First-principles data

HSE06+D3(BJ) gives ZrPbS3Se (space group Cmc21) a cell volume per atom of 23.0 A^3/atom.
MACE-MPA-0 (machine-learned potential) predicts that Na2CaGeCl6 (space group R3, no. 146) (at a pressure of 1 GPa) has a cell volume per atom of 25.7 A^3/atom.
SOGGA predicts that Ba2OsBiO6 (space group R-3, no. 148) (+0.75% strain applied along the [1-100] axis) (remark: not the ground state) has a cell volume per atom of 15.1 A^3/atom.
vdW-DF-cx gives In2GeO (space group I-42d, no. 122) a cell volume per atom of 22.4 A^3/atom.
PET-OMat-S (machine-learned potential) gives MgAgGaS3 (space group Cm, no. 8) a cell volume per atom of 22.5 A^3/atom.
r²SCAN+rVV10 gives PdGa (space group Pm-3m, no. 221) a cell volume per atom of 14.5 A^3/atom. Experimentally, PdGa (P213) has a volume of 14.68 Å³/atom (295 K, diffraction).
LDA predicts that Rb2MgGeTe4 (space group I-42m, no. 121) (+0.8% isotropic strain within the (100) plane) has a cell volume per atom of 33.1 A^3/atom.
r²SCAN+D3(BJ)-ATM gives SrLaAg2Ga2 (space group P-3m1, no. 164) (+2.4% strain applied along the [11-20] axis) a cell volume per atom of 24.8 A^3/atom.
rVV10 predicts that 1T-VS2 (space group P-3m1) has a cell volume per atom of 17.7 A^3/atom.
HSE06 gives ScIr2Ga (space group Fm-3m, no. 225) (+1% isotropic strain within the (110) plane) a cell volume per atom of 15.1 A^3/atom.
PET-OMAD-S (machine-learned potential) predicts that ScGaAlN3 (space group Imm2) (at 2.5 GPa) has a cell volume per atom of 9.6 A^3/atom.
PET-OMat-S (machine-learned potential) gives HgAl2Se4 (space group P-42m, no. 111) a cell volume per atom of 26.8 A^3/atom. When HgAl2Se4 (I-4) is measured, the volume is 24.99 Å³/atom (diffraction).
r²SCAN+D4 gives Lu3CuO6 (space group P-1, no. 2) (+2% strain applied along the [100] axis) a cell volume per atom of 12.2 A^3/atom.
PET-OMat-S (machine-learned potential) predicts that Mg2LaPd2 (space group I4/mmm, no. 139) has a cell volume per atom of 21.8 A^3/atom.
PBEsol predicts that GaAlP2 (space group R-3m) (+2% biaxial strain in the (0001) plane) has a cell volume per atom of 21.2 A^3/atom.
SevenNet-l3i5+D3(BJ) (machine-learned potential) gives Zn3Se2Te (space group Imm2, no. 44) a cell volume per atom of 24.5 A^3/atom.
PET-OMAD-S (machine-learned potential) predicts that WTi3C4 (space group Amm2, no. 38) has a cell volume per atom of 12.8 A^3/atom.
r²SCAN+rVV10 predicts that NiC2N2SeS (space group Cm, no. 8) (+3% strain applied along the [010] axis) has a cell volume per atom of 16.7 A^3/atom.
PBEsol+D3(BJ) predicts that PbSi2CGe2 (space group P3m1, no. 156) (+2% isotropic strain within the (11-20) plane) has a cell volume per atom of 20.6 A^3/atom.
LDA gives BaPt2As (space group I-42d, no. 122) a cell volume per atom of 26.5 A^3/atom.
r2SCAN predicts that NaRhF6 (space group R-3, no. 148) (remark: doubtful: two programs disagree under PBEsol) has a cell volume per atom of 14.0 A^3/atom.
MACE-MPA-0 (machine-learned potential) predicts that CaZn2GaAl (space group Imm2, no. 44) has a cell volume per atom of 19.4 A^3/atom.
LDA predicts that GeSiCSn (space group Cc, no. 9) (at a pressure of 10 GPa) has a cell volume per atom of 16.1 A^3/atom.
HSE03 gives MgRuCuSn (space group F-43m) a cell volume per atom of 15.7 A^3/atom.
LDA predicts that PbSe2 (space group Pa-3, no. 205) has a cell volume per atom of 29.0 A^3/atom.
Stillinger-Weber (force field) predicts that CdZn3S3Te (space group P3m1, no. 156) (-1.5% strain applied along the [1-100] axis) has a cell volume per atom of 23.2 A^3/atom.
PBEsol predicts that MgZn4Se2Te3 (space group R3m, no. 160) (-1% strain applied along the [1-100] axis) has a cell volume per atom of 26.5 A^3/atom.
rigid-ion Morse (force field) gives MgTiO3 (space group C2/m, no. 12) (remark: doubtful: it relaxed to a cell whose proportions differ from the given one's by over 8%) a cell volume per atom of 11.6 A^3/atom. As measured, MgTiO3 (R-3) has a volume of 10.26 Å³/atom (diffraction).
r2SCAN gives TaCuRhZn (space group I-4m2, no. 119) a cell volume per atom of 14.2 A^3/atom.
rVV10 gives As4Te3 (space group R-3m) (at 1.5 GPa) a cell volume per atom of 26.6 A^3/atom.
PET-OMAD-S (machine-learned potential) gives CdSnPAs (space group I2_12_12_1, no. 24) (-1% isotropic strain within the (100) plane) a cell volume per atom of 26.2 A^3/atom.
HISS gives MgHgZn2Se4 (space group P-4m2) a cell volume per atom of 25.0 A^3/atom.